{"formula": "CHf₂N", "sg": "Pmmn", "xc": "DFT-PBE", "mean atomic volume [Å³ per atom]": 12.1}
{"formula": "wurtzite HgSe", "sg": "P6₃mc", "xc": "Stillinger-Weber (force field)", "mean atomic volume [Å³ per atom]": 28.1, "experiment": "HgSe (F-43m): volume 27.98 Å³/atom (diffraction)"}
{"formula": "SrAl₂Si₂ (strontium aluminum silicide)", "sg": "P3̄m1", "xc": "DFT-PBEsol", "mean atomic volume [Å³ per atom]": 22.2}
{"formula": "Mo₂RuIrO₈ (molybdenum ruthenium iridium oxide)", "sg": "P2/m", "xc": "DFT-r2SCAN", "mean atomic volume [Å³ per atom]": 10.9}
{"formula": "ordered Hf₀.₅Zr₀.₅NbN₂", "sg": "Pmm2", "xc": "DFT-PBEsol", "mean atomic volume [Å³ per atom]": 11.0}
{"formula": "ZnTiMoO₆ (zinc titanium molybdenum oxide)", "sg": "Cm", "xc": "CHGNet 0.3.0 (machine-learned potential)", "mean atomic volume [Å³ per atom]": 12.2}
{"formula": "Ni2Cu3Au3", "sg": "P2/m", "xc": "EAM (force field)", "mean atomic volume [Å³ per atom]": 13.6}
{"formula": "L10 FeNi", "sg": "P4/mmm", "xc": "PET-OMat-S (machine-learned potential)", "mean atomic volume [Å³ per atom]": 11.2, "experiment": "volume 11.49 Å³/atom (diffraction)"}
{"formula": "Cs₂SnPbCl₆ (cesium tin lead chloride)", "sg": "P4/mmm", "xc": "MACE-MPA-0 (machine-learned potential)", "mean atomic volume [Å³ per atom]": 36.9}
{"formula": "Fe2CoNi", "sg": "Pmma", "xc": "DFT-PBEsol", "mean atomic volume [Å³ per atom]": 10.7}
{"formula": "CHf₄N₃", "sg": "Pm3̄m", "xc": "PET-OMAD-S (machine-learned potential)", "mean atomic volume [Å³ per atom]": 11.6}
{"formula": "RuCoAl₂ intermetallic", "sg": "P2₁", "xc": "MACE-MPA-0 (machine-learned potential)", "mean atomic volume [Å³ per atom]": 13.2}
{"formula": "MoNaOS", "sg": "R3m", "xc": "PET-MAD-S 1.6 (machine-learned potential)", "mean atomic volume [Å³ per atom]": 13.5}
{"formula": "ordered Si₀.₅Ge₀.₅", "sg": "Cm", "xc": "PW91", "mean atomic volume [Å³ per atom]": 22.1}
{"formula": "InGaSc2O6", "sg": "Cm", "xc": "revPBE", "mean atomic volume [Å³ per atom]": 13.5}
{"formula": "NbWMoS₆ (niobium tungsten molybdenum sulfide)", "sg": "Cm", "xc": "r2SCAN+rVV10", "mean atomic volume [Å³ per atom]": 18.4}
{"formula": "LiCuS₂ (lithium copper sulfide)", "sg": "Pnnm", "xc": "DFT-PBEsol", "mean atomic volume [Å³ per atom]": 16.0}
{"formula": "Rb₂PdBiAs (rubidium palladium bismuth arsenide)", "sg": "Amm2", "xc": "DFT-PBE", "mean atomic volume [Å³ per atom]": 35.9}
{"formula": "ScGaAl₂P₄ (scandium gallium aluminum phosphide)", "sg": "P1", "xc": "GFN1-xTB (tight binding)", "mean atomic volume [Å³ per atom]": 21.4}
{"formula": "CaGa2P2", "sg": "P63/mmc", "xc": "PET-MAD-S 1.6+D3(BJ) (machine-learned potential)", "mean atomic volume [Å³ per atom]": 20.6}
{"formula": "BaPtSb (barium platinum antimonide)", "sg": "P6̄m2", "xc": "DFT-PBEsol", "mean atomic volume [Å³ per atom]": 28.8}
{"formula": "CrSi2-type Ge₂Ta", "xc": "PET-OMat-S (machine-learned potential)", "mean atomic volume [Å³ per atom]": 16.5, "experiment": "volume 15.79 Å³/atom (diffraction)"}
{"formula": "TiCr₂Mo₃N₆ (titanium chromium molybdenum nitride)", "sg": "P3̄1m", "xc": "MACE-MPA-0 (machine-learned potential)", "mean atomic volume [Å³ per atom]": 9.4}
{"formula": "Fe₂GaN (iron gallium nitride)", "sg": "P2₁", "xc": "DFT-PBEsol", "mean atomic volume [Å³ per atom]": 10.4}